First-principles data

* Li8GeO6 [R-3]: SevenNet-l3i5+D3(BJ) (machine-learned potential) E_form -2.00 eV/atom
* Al3P2As [P3m1]: PBEsol+D3 elastic tensor component C13 46.40 GPa, elastic tensor component C33 160.5 GPa, elastic tensor component C44 37.73 GPa
* PdPtTe2S2 [Pm, #6], +0.8% (001) biaxial strain: rev-vdW-DF2 computed energy gap 0.00 eV
* gamma-TiAl [P4/mmm], at 6 GPa: PBE relative volume change -4.680 %
* Ta2ScAlO8 [P2, #3], at a pressure of 4 GPa: PET-OMat-S (machine-learned potential) atomic volume 10.9 Å^3/atom
* ZrSiC2 [P3m1, #156]: SevenNet-0 (machine-learned potential) atomic volume 13.3 Å^3/atom
* MoZrSi4 [P2, #3]: MACE-MPA-0 (machine-learned potential) bulk modulus B 193 GPa
* NiLaSi [I41md, #109], -4.5% (001) biaxial strain: PET-OMat-S (machine-learned potential) strain energy E_s 22.28 meV atom⁻¹, direction-averaged in-plane stress σ_ip (positive for tension) -3.947 GPa
* BN (boron nitride), nanosheet: PW91 computed lowest direct bandgap 4.686 eV
* AlB2 (aluminium diboride) [P6/mmm, #191]: rSCAN electronic density of states near the Fermi level (within about 0.2 eV) 0.117 states/eV per atom
* TaGaB4 [Pmmm]: MACE-MPA-0 (machine-learned potential) (remark: doubtful: it relaxed to a cell whose proportions differ from the given one's by over 8%) E_form -0.03 eV/atom
* MgSn5O6 [P4mm, #99], +1.6% (001) biaxial strain: r2SCAN+D3(BJ) strain along the (001) plane normal -1.485 %
* AlMnSc2O6 [P4/mmm, #123], at a pressure of 8 GPa: HSE06 largest local magnetic moment (spin contribution) 2.851 μB
* GaAgSeTe [P4mm, #99]: LDA E_form 0.07 eV/atom
* ordered In0.25Ga0.75N [Pm, #6], +2% axial strain in the [010] direction: SCAN hole eff. mass (directional harmonic avg.) 0.369 m_0, strain energy E_s 2.985 meV atom⁻¹, σ_uniaxial (tensile > 0) 4.928 GPa
* La2Si2O7 [P21/m]: PBEsol average electron effective mass 0.72 m_0
* Na6Cl5Br [Cmmm, #65], -0.5% (010) biaxial strain: PBE lowest zone-center optical phonon frequency (negative if imaginary) 61.53 cm^-1, average high-frequency dielectric constant 2.548, directionally averaged long-wavelength refractive index 1.596
* InCu2ScO4 [P312, #149]: SevenNet-0 (machine-learned potential) E_form -1.79 eV/atom
* ordered W0.5Mo0.5Se2 [P-6m2, #187]: optB88-vdW (remark: without LO-TO splitting) top zone-centre optical mode 334 cm^-1
* ordered Mg0.5Zn0.5O [Cm, #8], at a pressure of 6 GPa: PBE+D3(BJ) computed lowest direct bandgap 2.090 eV; vs measured: Mg0.5Zn0.5O (alloy, P63mc): band gap = 4.5 eV (film)
* BiOF [R-3m]: GW (G0W0@PBE) computed energy gap 4.05 eV; vs measured: BiOF (P4/nmm): band gap = 3.6 eV (approximate value)
* ScGaO3 [P3m1, #156]: MACE-MPA-0 (machine-learned potential) lowest zone-center optical phonon frequency (negative if imaginary) 77.11 cm^-1
* NiCoGeSi [Pmm2, #25], -1% (100) biaxial strain: optB86b-vdW (remark: doubtful: it relaxed to a cell whose proportions differ from the given one's by over 8%) electronic density of states near the Fermi level (within about 0.2 eV) 0.568 states/eV per atom, Fermi-surface average of v_F 3.071 10⁵ m/s, strain energy E_s 1.235 meV atom⁻¹, direction-averaged in-plane stress σ_ip (positive for tension) -1.585 GPa
* cubic perovskite HgCsF3, -1% (001) biaxial strain: PBE+D3(BJ) atomic volume 19.1 Å^3/atom; vs measured: unstrained HgCsF3 (Pm-3m): volume = 19.09 Å³/atom (diffraction)
* wurtzite cadmium monosulfide: rSCAN hole eff. mass (directional harmonic avg.) 0.414 m_0; vs measured: hole mass = 0.8 m_e (300 K)
* SnC9Si6 [P3m1, #156]: PET-MAD-S 1.6 (machine-learned potential) atomic volume 10.6 Å^3/atom
* V4NbSi3 [I4/mcm, #140], +1.2% (001) biaxial strain: PBEsol atomic volume 13.6 Å^3/atom
* PtWSe4 [P2/m, #10], at a pressure of 1.5 GPa: LDA electronic density of states near the Fermi level (within about 0.2 eV) 0.519 states/eV per atom
* Sc2SeTe2 [R3m]: revPBE average electron effective mass 0.48 m_0
* Zn7S4Se3 [R3m, #160]: MACE-MPA-0 (machine-learned potential) (remark: without LO-TO splitting) top zone-centre optical mode 309 cm^-1
* BiNaO2 [R-3m, #166]: PBEsol average electron effective mass 0.33 m_0
* Ga4TeSe3 [P3m1]: SevenNet-l3i5+D3(BJ) (machine-learned potential) atomic volume 26.2 Å^3/atom